Computed values

At the DFT-r2SCAN level, the (111) surface plane of cubic Ag2O (Pn-3m) (5.4 Å film) shows an electron affinity χ of 4.56 eV.
At the DFT-PBEsol level, the (11-20) surface plane of rhombohedral Pb3CdTe4 (R-3m) (4.5 Å film) shows an electron affinity χ of 3.79 eV.
At the DFT-r2SCAN level, the (0001) surface plane of rhombohedral Tl6TeO6 (R-3) (7.5 Å film) shows an electron affinity χ of 3.65 eV.
At the r2SCAN+D3(BJ) level, the (11-20) surface plane of wurtzite AlAs (P63mc) (6.0 Å film) shows an electron affinity χ of 4.45 eV. In the lab, AlAs (F-43m) shows an electron affinity of 3.5 eV (approximate value).
At the r2SCAN+D4 level, the (110) surface plane of cubic KI (Pm-3m) (6.1 Å film) shows an electron affinity χ of 1.51 eV. Experiment gives KI (Fm-3m) an electron affinity of 1.1 eV.
At the HSE06@PBE level, a sheet of In2SeS (R3m) (3 layers) (remark: doubtful) shows an electron affinity χ of 4.86 eV.
According to HSE06@PBE, the (100) surface plane of monoclinic GeSi2 (C2/m) (11.8 Å film, hydrogen-capped) has an electron affinity χ of 3.33 eV.
According to PBE+D3(BJ), an ultrathin sheet of rhombohedral ScCl3 (R-3) (4 layers) has an electron affinity χ of 4.33 eV.
According to DFT (LDA), a sheet of SnSb2Te4 (R-3m) (1 layer) has an electron affinity χ of 4.44 eV.
According to HSE06@PBE, an ultrathin sheet of α-MgCl2 (R-3m) (1 layer) has an electron affinity χ of 1.78 eV.
According to HSE06@PBE, the (001) surface of rock-salt LiBr (Fm-3m) (16.5 Å film) has an electron affinity χ of 1.40 eV.
At the DFT (LDA) level, the (11-20) surface plane of rhombohedral Hg3Zn2Se2Te3 (R3m) (4.5 Å film) shows an electron affinity χ of 3.73 eV.
At the HSEsol level, an ultrathin sheet of orthorhombic SnO (Pmn21) (3 layers) shows an electron affinity χ of 3.07 eV. As measured, SnO (P4/nmm) has an electron affinity of 3.8 eV (printed film about 4 nm thick, UPS).
According to DFT (LDA), the (100) surface of SnPb2Ge3 (I-4m2) (4.5 Å film) has an electron affinity χ of 4.18 eV.
At the DFT (LDA) level, the (110) surface of HfSiO4 (I41/amd) (9.3 Å film) shows an electron affinity χ of 3.58 eV.
According to rSCAN, the (110) surface plane of zinc-blende CdS (8.4 Å film) has an electron affinity χ of 4.31 eV. Measurements on CdS (P63mc) find an electron affinity of 4.8 eV (single crystal, photoemission).
According to HSEsol, the (0001) surface plane of 4H-Ge (P63/mmc) (6.7 Å film, hydrogen-capped) has an electron affinity χ of 3.53 eV.
At the DFT-HSE06 level, the (110) surface of CdO (F-43m) (10.8 Å film) shows an electron affinity χ of 5.12 eV.
According to HSE06@PBE, the (001) surface plane of cubic AlN (Fm-3m) (6.1 Å film) has an electron affinity χ of 1.35 eV. In the lab, AlN (phase not stated) shows an electron affinity of 1.9 eV (clean surface, approximate).
According to DFT-PBEsol, the (11-20) surface plane of hexagonal ZrSiC2 (P63mc) (8.4 Å film) has an electron affinity χ of 3.10 eV.
According to DFT-r2SCAN, the (11-20) surface plane of rhombohedral Ga3AlP2As2 (R3m) (7.9 Å film) has an electron affinity χ of 4.12 eV.
According to PBE+D3(BJ), the (100) surface plane of orthorhombic Cd4ZnS2Se3 (Imm2) (8.3 Å film) has an electron affinity χ of 4.16 eV.
According to DFT-HSE06, the (100) surface plane of tetragonal MgTaNbO6 (P-421m) (9.5 Å film) has an electron affinity χ of 4.76 eV.
According to DFT-PBE, the (11-20) surface plane of rhombohedral ZnSiN2 (R3m) (7.6 Å film) has an electron affinity χ of 4.32 eV.